Computed values

At the DFT (PBEsol) level, the Nb-Pt-Al compound NbPtAl2 (P4/mmm) (+1.5% strain applied along the [001] axis) (remark: without LO-TO splitting) shows a top zone-centre optical mode of 341 cm⁻¹. At the PET-OMAD-S (machine-learned potential) level, BaCdO2 (barium cadmium oxide) (R-3m) shows an atomic volume of 16.3 Å³/atom. When BaCdO2 (Pnma) is measured, the volume is 16.86 Å³/atom (diffraction). At the DFT (r2SCAN) level, In4AlN2Sb3 (R3m) shows a formation energy per atom of 0.08 eV/atom. According to DFT (r2SCAN), D022 Al3V (+1% biaxial (110) strain at constant perpendicular cell length) has a min. optical phonon freq. at Γ (imag. as negative) of 221.1 cm⁻¹. At the HSE06+D3 level, CdPbBr2I2 (C2/m) ([010], [001] shear strain component = +3.38%) (remark: without LO-TO splitting) shows a top zone-centre optical mode of 134 cm⁻¹. According to WC, the Mo-Ru-Al compound MoRu3Al2 (Cmmm) has an average DOS within approximately ±0.2 eV of the Fermi level of 0.360 states/eV per atom. According to DFT (PBEsol), ZrTiC2 (zirconium titanium carbide) (Pmmn) has a Debye temperature Θ_D from the average sound velocity of 779.9 K. According to PET-OMat-S+D3(BJ) (machine-learned potential), InCd2AgSe2S2 (Fmm2) has a min. optical phonon freq. at Γ (imag. as negative) of 34.05 cm⁻¹. According to DFT (PBEsol), Pt2SiGe2 (Cm) has a formation energy per atom of -0.27 eV/atom. At the DFT (PBEsol) level, AgSbO2 (Pnma) shows an atomic volume of 16.5 Å³/atom. At the DFT (r2SCAN) level, eta-AuSn4 (Ccce) (-0.8% biaxial strain in the (010) plane) shows a min. optical phonon freq. at Γ (imag. as negative) of 34.20 cm⁻¹. At the DFT (r2SCAN) level, MgZn2Ga2O6 (magnesium zinc gallium oxide) (R3m) shows a formation energy per atom of -2.02 eV/atom. At the DFT (r2SCAN) level, PbGe2Te3 (Cm) ((001) plane strained biaxially by -1%) shows an atomic volume of 30.9 Å³/atom. At the r²SCAN+SOC level, the Pd-Fe compound Pd2Fe7 (P-31m) shows a net magnetization of 2.36 Bohr magnetons per atom. At the DFT (PBEsol) level, PbMg3SeTe3 (P3m1) shows an average electron effective mass of 0.68 m_e. At the DFT (r2SCAN) level, Mg4SSe3 (Pm-3m) (at 12 GPa) (remark: without LO-TO splitting) shows a top zone-centre optical mode of 324 cm⁻¹.